According to r2SCAN+rVV10, La2ZnNiS6 in P-1, no. 2 has a formation enthalpy of -1.53 eV/atom.
At the r2SCAN+rVV10 level, CuAuGeSe3 in Cc, no. 9 shows a calculated density of 6.86 g cm⁻³, an energy relative to competing phases of 93 meV/atom and a cohesion energy of 3.50 eV/atom.
According to r2SCAN, TiGeRuO6 in P21, no. 4 has a formation enthalpy of -2.10 eV/atom.
At the r2SCAN level, SrCuO2 in P6/mmm, no. 191 shows a noncollinear stabilization energy relative to the most stable collinear configuration of 7.1 meV per magnetic atom, an energy lowering due to spin noncollinearity with the structure frozen of 8.4 meV per magnetic atom, an energy gain of noncoplanar order over the lowest coplanar or collinear state of 0.0 meV per magnetic atom, an energy gain ΔE of the lowest spin order identified, collinear or noncollinear, vs. the candidate's own order of 7.1 meV per magnetic atom, an angle between the closest noncollinear magnetic moments of 120 ° and a net magnetisation per magnetic atom with non-collinear spins allowed of 0.00 Bohr magnetons.
At the r2SCAN level, ScGaHfO5 in P2/m, no. 10 shows a formation enthalpy of -3.26 eV/atom.
According to r2SCAN+rVV10, Ti2SnO6 in P2/c, no. 13 has a magnetic moment of 0.00 Bohr magnetons per atom.
At the r2SCAN level, Mn2IrH6 in R-3m, no. 166 shows a calculated density of 7.14 g cm⁻³, an energy relative to competing phases of 29 meV/atom, a cohesion energy of 3.17 eV/atom and a total density of states (TDOS) at E_F of 0.28 per eV per atom.
According to r2SCAN, Fe4N in P-4m2, no. 115 has a B_0 of 156 GPa. In experiments on Fe4N (cubic, Pm-3m), the bulk modulus is 144.4 GPa (powder, 300 K, synchrotron XRD in diamond anvil cell).
At the r2SCAN+DMFT at 600 K, paramagnetic level, Ti4O5 in I4/m, no. 87 (double counting: following, kelvin: 600) shows a band gap of the paramagnetic state from DMFT of 0.0 eV and a mass enhancement m*/m from DFT+DMFT of 1.46.
At the r2SCAN level, Ba8Mo8O23 in I4/mmm, no. 139 shows a magnetic moment of 0.02 Bohr magnetons per atom.
According to r2SCAN+U, Mn2FeRuO6 in R3, no. 146 has a computed band gap E_g of 0.56 eV.
At the r2SCAN+U level, La2CuFeO6 in R-3 shows a calculated density of 6.94 g cm⁻³ and an energy relative to competing phases of -4 meV/atom.
At the HSE06 level, phenakite-type Li2BeF4 shows a computed lowest direct bandgap of 10.10 eV.
At the r2SCAN+rVV10 level, Al2Zr3P8O24F10 in P-1, no. 2 shows a formation enthalpy of -2.99 eV/atom.
According to r2SCAN+U, Ru2VO4F2 in P42/mnm has a calculated density of 6.00 g cm⁻³, an energy relative to competing phases of 127 meV/atom and a total density of states (TDOS) at E_F of 0.09 per eV per atom.
According to r2SCAN+rVV10, V3NiSb5 in P-3m1, no. 164 has a formation enthalpy of 0.04 eV/atom.
At the r2SCAN level, Ca3MoO5 in C2/c, no. 15 shows a calculated density of 4.22 g cm⁻³, an energy relative to competing phases of 106 meV/atom and a cohesion energy of 5.70 eV/atom.
At the r2SCAN+rVV10 level, NbIn3Sn in R-3m, no. 166 shows a formation enthalpy of -0.10 eV/atom.
At the r2SCANh level, Li3Mg2Ni2RuO8 in Cmm2, no. 35 shows a formation enthalpy of -2.00 eV/atom.
At the r2SCAN+rVV10 level, Ag2ZnCoS3 in Cc, no. 9 shows a computed lowest direct bandgap of 1.19 eV.
At the r2SCAN level, the (100) face of LiRh2Al in Fm-3m, no. 225 shows a surface energy per unit area of 2.05 J/m².
According to r2SCAN+rVV10, CuMg3SbF5 in P1 has a computed band gap E_g of 0.00 eV.
At the r2SCAN level, ScTa3 in Fm-3m, no. 225 shows an atomic volume of 18.9 Å^3/atom.
At the r2SCAN level, Ba7Cu3Nb4O21 in R3, no. 146 shows an atomic volume of 13.4 Å^3/atom.